{"formula": "Nb₂Ni₃Co intermetallic", "sg": "R3̄m", "case": "P = 7.5 GPa", "xc": "PET-MAD-S 1.6 (machine-learned potential)", "remark": "without LO-TO splitting", "highest Γ-point phonon frequency [cm^-1]": 400}
{"formula": "delta′-Ti₂N", "sg": "I4₁/amd", "case": "+1% isotropic strain within the (001) plane", "xc": "r2SCAN", "remark": "without LO-TO splitting", "highest Γ-point phonon frequency [cm^-1]": 637}
{"formula": "PtPd2Cd", "sg": "P4/mmm", "xc": "PET-OMAD-S (machine-learned potential)", "remark": "without LO-TO splitting", "highest Γ-point phonon frequency [cm^-1]": 206}
{"formula": "Ca6AgAuSn4", "sg": "I4/mmm", "xc": "PET-OMat-S (machine-learned potential)", "remark": "without LO-TO splitting", "highest Γ-point phonon frequency [cm^-1]": 198}
{"formula": "BaLaAl₂O₆ (barium lanthanum aluminum oxide)", "sg": "Fm3̄m", "xc": "PBEsol", "remark": "without LO-TO splitting", "highest Γ-point phonon frequency [cm^-1]": 707}
{"formula": "CN", "sg": "Pnnm", "case": "under uniaxial strain of +0.5% in the [010] direction", "xc": "MACE-MPA-0+D3(BJ) (machine-learned potential)", "remark": "without LO-TO splitting", "highest Γ-point phonon frequency [cm^-1]": 1175, "lab value": "unstrained CN (Pbca): highest zone-centre phonon 2340 cm⁻¹ (20 K, Raman spectroscopy)"}
{"formula": "KAlS₂ (potassium aluminum sulfide)", "sg": "I4̄2d", "xc": "r2SCAN", "remark": "without LO-TO splitting", "highest Γ-point phonon frequency [cm^-1]": 454}
{"formula": "zinc blende ZnS", "sg": "F4̄3m", "case": "applied [110]–[001] shear of +2.25%", "xc": "PBEsol", "remark": "without LO-TO splitting", "highest Γ-point phonon frequency [cm^-1]": 282, "lab value": "unstrained ZnS (F-43m): highest zone-centre phonon 277 cm⁻¹ (Raman scattering at room temperature)"}
{"formula": "GaAl₂N₃ (gallium aluminum nitride)", "sg": "Immm", "case": "under uniaxial strain of -1.6% in the [010] direction", "xc": "PBEsol", "remark": "without LO-TO splitting", "highest Γ-point phonon frequency [cm^-1]": 663}
{"formula": "Ca₃SnF₂ (calcium tin fluoride)", "sg": "Cmcm", "xc": "PBE0", "remark": "without LO-TO splitting", "highest Γ-point phonon frequency [cm^-1]": 401}
{"formula": "AlSeCl₇", "sg": "P1", "case": "P = 4 GPa", "xc": "r2SCAN+D3(BJ)", "remark": "without LO-TO splitting", "highest Γ-point phonon frequency [cm^-1]": 559}
{"formula": "Ni₄InSb (nickel indium antimonide)", "sg": "C2/m", "case": "in the Ni₄AgSb lattice", "xc": "PBEsol", "remark": "without LO-TO splitting", "highest Γ-point phonon frequency [cm^-1]": 280}
{"formula": "SrPt2Ag3", "sg": "P6/mmm", "xc": "HSE06", "remark": "without LO-TO splitting", "highest Γ-point phonon frequency [cm^-1]": 219}
{"formula": "ordered HgTeSe₁.₅S₀.₅", "sg": "Cm", "case": "-0.75% isotropic strain within the (001) plane", "xc": "rVV10", "remark": "without LO-TO splitting", "highest Γ-point phonon frequency [cm^-1]": 270}
{"formula": "ordered Cs₀.₅Rb₀.₅AuO₂", "sg": "Amm2", "case": "P = 1 GPa", "xc": "r2SCAN", "remark": "without LO-TO splitting", "highest Γ-point phonon frequency [cm^-1]": 610}
{"formula": "In₂H₂O₂SeS", "sg": "Pm", "xc": "PBEsol", "remark": "without LO-TO splitting", "highest Γ-point phonon frequency [cm^-1]": 3300}